Calculated properties

Formula	Symmetry	System	Method	Result	experiment
trigonal Hf2SSe2Te	P3m1	-	r²SCAN+D3(BJ)	a-axis lattice constant 3.768 Å; c-axis length 12.59 Å; crystal density 7.236 g/cm^3; mean distance to the closest neighbouring atom 2.660 Å; distance from hafnium to the closest atom in its first coordination shell 2.559 Å; longest Hf bond length in the first coordination shell 2.867 Å	-
orthorhombic AuCsF6Mn	Imma	-	PBE+U	a-axis lattice constant 7.664 Å; lattice constant b 7.957 Å; c-axis length 10.64 Å	-
orthorhombic GeO6Si2	C222	-1% (001) biaxial strain	DFT-LDA	a-axis lattice constant 5.059 Å; lattice constant b 8.894 Å; c-axis length 5.717 Å; crystal density 2.902 g/cm^3; mean distance to the closest neighbouring atom 1.619 Å; distance from silicon to the closest atom in its first coordination shell 1.603 Å	-
hexagonal cadmium monosulfide	P63/mmc	-	GGA-PBE	a-axis lattice constant 3.877 Å; c-axis length 6.477 Å; crystal density 5.690 g/cm^3; mean distance to the closest neighbouring atom 2.763 Å; distance from cadmium to the closest atom in its first coordination shell 2.763 Å; longest Cd bond length in the first coordination shell 2.763 Å	CdS (greenockite, P63mc): density 4.8 g/cm³ (specific gravity of mineral)
monoclinic BiSbTe3	P21/m	+0.5% (001) biaxial strain	PBE+D3(BJ)	a-axis lattice constant 7.521 Å; lattice constant b 4.331 Å; c-axis length 10.42 Å; crystal density 7.178 g/cm^3; mean distance to the closest neighbouring atom 3.025 Å; distance from tellurium to the closest atom in its first coordination shell 2.943 Å	-
orthorhombic O3PdSr2	Immm	-	r²SCAN	a-axis lattice constant 3.540 Å; lattice constant b 4.005 Å; c-axis length 12.82 Å; crystal density 6.022 g/cm^3; mean distance to the closest neighbouring atom 2.176 Å; distance from oxygen to the closest atom in its first coordination shell 2.002 Å	a = 3.531 Å (295 K, powder X-ray diffraction, on the paper's own axes), density 6.06 g/cm³ (X-ray density, X-ray powder diffraction)
trigonal ordered Mg0.5Zn0.5O	P3m1	under uniaxial strain of +1% in the [0001] direction	GGA-PBEsol	a-axis lattice constant 3.253 Å; c-axis length 15.55 Å; crystal density 4.253 g/cm^3; mean distance to the closest neighbouring atom 1.973 Å; distance from oxygen to the closest atom in its first coordination shell 1.962 Å; longest O bond length in the first coordination shell 1.992 Å	-
trigonal CdSSeZn	P3m1	+1% (0001) biaxial strain	GGA-PBE	a-axis lattice constant 4.161 Å; c-axis length 6.712 Å; crystal density 4.765 g/cm^3; mean distance to the closest neighbouring atom 2.450 Å; distance from sulfur to the closest atom in its first coordination shell 2.357 Å; longest S bond length in the first coordination shell 2.560 Å	-